With rVV10, we obtain for monoclinic C2H12Ga2N2 (space group P21/c, No. 14) (at 8 GPa) a volume of 7.2 Å³ per atom. Calculations on cubic RuCu (space group Pm-3m, No. 221) with DFT (r2SCAN) yield a volume of 12.5 Å³ per atom. Calculations on C8H8O2Te2 (space group P-1) with HSE06+D3 yield a volume of 12.4 Å³ per atom. With AM05, we obtain for ZrAgAl (space group Imma) a volume of 17.9 Å³ per atom. Calculations on cubic STO (space group Pm-3m, No. 221) with optB88-vdW yield a volume of 12.2 Å³ per atom. In experiments on it, the volume is 11.85 Å³/atom (diffraction). Calculations on tetragonal PtNi2In (space group I-4m2, No. 119) with DFT (r2SCAN) yield a volume of 14.0 Å³ per atom. Calculations on rhombohedral PdCo2Ni2Si10 (space group R3m, No. 160) (at 3 GPa) with hybrid DFT (HSE06) yield a volume of 12.9 Å³ per atom. Calculations on TiMnFePt (space group F-43m) (+2.25% biaxial strain in the (001) plane) with rVV10 yield a volume of 14.4 Å³ per atom. With DFT (r2SCAN), we obtain for wurtzite zinc(II) selenide (space group P63mc, No. 186) (+1.5% axial strain in the [11-20] direction) a volume of 22.9 Å³ per atom. When unstrained ZnSe (P63mc) is measured, the volume is 22.39 Å³/atom (diffraction). Calculations on orthorhombic chlorine (space group Cmce, No. 64) with rev-vdW-DF2 yield a volume of 25.6 Å³ per atom. Experiment gives it a volume of 27.89 Å³/atom (55 K, diffraction). Calculations on monoclinic Li2Y2SiS6 (space group Cc, No. 9) with SevenNet-0 (machine-learned potential) yield a volume of 22.5 Å³ per atom. With hybrid DFT (HSE06), we obtain for rhombohedral barium hexafluoronickelate(IV) (space group R-3m, No. 166) (biaxially strained by +4.5% in the (0001) plane) a volume of 14.7 Å³ per atom. With PET-MAD-S 1.6 (machine-learned potential), we obtain for B4NP2As (space group P3m1) (at 5 GPa) a volume of 10.5 Å³ per atom. With DFT (LDA), we obtain for orthorhombic CrNi3 (space group Pmmm, No. 47) (biaxially strained by +1.5% in the (001) plane) a volume of 10.3 Å³ per atom. With EAM (force field), we obtain for A15 Zr3Au (space group Pm-3n, No. 223) a volume of 23.0 Å³ per atom. Measurements on it find a volume of 20.64 Å³/atom (diffraction). With SevenNet-0 (machine-learned potential), we obtain for tetragonal K2IrCl2Br4 (space group I4/mmm, No. 139) a volume of 31.2 Å³ per atom. Calculations on trigonal Pb3Au2Zn2P4 (space group P-3m1, No. 164) with PET-OMat-S (machine-learned potential) yield a volume of 22.2 Å³ per atom. With DFT (LDA), we obtain for rhombohedral PbZnTe2 (space group R3m, No. 160) (biaxially strained by -2% in the (0001) plane) a volume of 32.2 Å³ per atom. Calculations on hexagonal xenon (space group P63/mmc, No. 194) (at 6 GPa) with PBEsol+D3 yield a volume of 37.3 Å³ per atom. With MACE-MPA-0 (machine-learned potential), we obtain for monoclinic lead sesquioxide (space group P21/c, No. 14) a volume of 16.4 Å³ per atom. Experimentally, it has a volume of 15.28 Å³/atom (diffraction). Calculations on tetragonal BaVNiP2 (space group I-4m2, No. 119) (biaxially strained by -2% in the (001) plane) with MACE-MPA-0 (machine-learned potential) yield a volume of 19.2 Å³ per atom. Calculations on tetragonal CsRbCu2F6 (space group I422, No. 97) with PET-MAD-S 1.6 (machine-learned potential) yield a volume of 15.3 Å³ per atom. Calculations on tetragonal NaHgPS4 (space group I-4, No. 82) with PET-MAD-S 1.6+D3(BJ) (machine-learned potential) yield a volume of 26.2 Å³ per atom. Calculations on monoclinic cobalt diselenide (space group C2/m, No. 12) with HISS yield a volume of 16.9 Å³ per atom. In the lab, CoSe2 (Pa-3) shows a volume of 16.76 Å³/atom (diffraction).